Simulation summary

In the lab, PbTe (Fm-3m) shows a band gap of 0.3 eV (rock-salt). When rock-salt PbTe [Fm-3m] (on the r2SCAN+rVV10 structure) is calculated with DD-r²SCANH (remark: without spin–orbit coupling, which may invert its bands), the calculated bandgap is 1.19 eV. When EuCdGeSe4 (Ama2) is measured, a = 10.752, b = 10.627, c = 6.674 Å (293 K, X-ray diffraction, on the paper's own axes). We ran AM05 on EuCdGeSe4 [Ama2] and found that its unit-cell edge length a is 10.629 Å, its unit-cell edge length b is 10.486 Å and its unit-cell parameter c is 6.637 Å. We ran r2SCAN on full-Heusler Ru₂MnSi and found that its E_form is -0.56 eV/atom. We ran r²SCAN0 on rhodium triarsenide [Im3̄] and found that its E_form is -0.66 eV/atom. When natalyite (NaVSi₂O₆) is calculated with HSE06, the E_form is -2.78 eV/atom. When perovskite rubidium cobalt fluoride is calculated with r2SCAN (remark: the highest polar mode's), the TO(Γ) frequency is 384 1/cm. In experiments on Cd2SiO4 (Fddd), the bulk modulus is 119.2 GPa (single crystal, 298 K, single-crystal X-ray diffraction in a diamond-anvil cell to 9.51 GPa). We ran revPBE+D3, Reuss's bound, as under hydrostatic pressure on cadmium orthosilicate [Fddd] and found that its K_0 is 110 GPa. When LiCu₃TiS₄ [P4̄3m] is calculated with PBE0, the atomic volume is 18.7 Å3/atom. Experimentally, LiNb3O8 (P21/c) has a band gap of 3.71 eV (powder, diffuse reflectance). When lithium triniobate [P2₁/c] is calculated with RPBE, the calculated bandgap is 3.23 eV. When Heusler Ni₂NbAl is calculated with r²SCAN+rVV10, the magnetization M is 0.00 Bohr magnetons per atom. When BaMn2P2 [I4/mmm] is calculated with r²SCAN+rVV10, the E_form is -1.06 eV/atom. When HfAu₃ [Pmmn] is calculated with r²SCAN+D3, the unit-cell edge length a is 4.796 Å, the unit-cell edge length b is 6.031 Å and the unit-cell parameter c is 4.892 Å. When hexagonal close-packed lutetium is calculated with r²SCAN0, the magnetization M is 0.68 Bohr magnetons per atom. In experiments on Re (P63/mmc), the shear modulus is 186 GPa, the Young's modulus is 469 GPa (hcp, 293 K), the Poisson's ratio is 0.293, the C11 is 616 GPa (single crystal), the C12 is 270 GPa (single crystal, 298 K) and the C13 is 206 GPa (single crystal, 298 K). We ran BEEF-vdW on hcp Re [P63/mmc] and found that its shear modulus (isotropic average) is 174 GPa, its isotropic modulus of elasticity E is 449 GPa, its isotropic transverse contraction ratio is 0.290, its elastic tensor component C11 is 606 GPa, its elastic tensor component C12 is 260 GPa and its elastic tensor component C13 is 205 GPa. Measurements on AgGaS2 (I-42d) find a refractive index of 2.32 (chalcopyrite) and a size of the birefringence of 0.054 (at 10600 nm). When chalcopyrite silver thiogallate [I4̄2d] is calculated with HSE06+D3 (remark: of the electrons alone, at long wavelengths), the refractive index is 2.40 and the birefringence magnitude is 0.0617. Experiment gives BaC2 (I4/mmm) a = 4.4, c = 7.04 Å (CaC2 type). When tetragonal barium carbide is calculated with PBEsol, the unit-cell edge length a is 4.313 Å and the unit-cell parameter c is 7.170 Å. When Tl₂CdSnSe₄ [I4̄2m] is calculated with r²SCAN+D3, the atomic volume is 28.0 Å3/atom. When Ni3S4 [Fd-3m] is calculated with optB88-vdW, the magnetization M is 0.00 Bohr magnetons per atom. Experiment gives AlH3 (R-3c) a = 4.449, c = 11.804 Å (α). When AlH3 [R-3c] is calculated with rev-vdW-DF2, the unit-cell edge length a is 4.425 Å and the unit-cell parameter c is 11.837 Å. Experimentally, GeSe (Pnma) has a band gap of 1.16 eV (orthorhombic). When α-germanium selenide (using the r2SCAN-rVV10 relaxed structure) is calculated with GLLB-SC, the calculated bandgap is 1.49 eV. Experiment gives Mn3Si (Fm-3m) an ordered moment of 1.72 μB (D0_3, for Mn, 4.2 K, C site). When D03 trimanganese silicide is calculated with PBE0, the spin moment at the Mn site is 4.13 μ_B. When TiSi2 (Fddd) is measured, the bulk modulus is 148.9 GPa (single crystal, Hill average of Nakamura's measured elastic constants). We ran vdW-DF2 on C54-titanium disilicide and found that its K_0 is 109 GPa. In experiments on ZrB2 (P6/mmm), the formation enthalpy is -324 kJ/mol (298 K). When AlB2-type zirconium diboride is calculated with r²SCAN0, the E_form is -1.14 eV/atom. We ran MS2 on orthorhombic perovskite samarium scandate and found that its E_form is -3.61 eV/atom.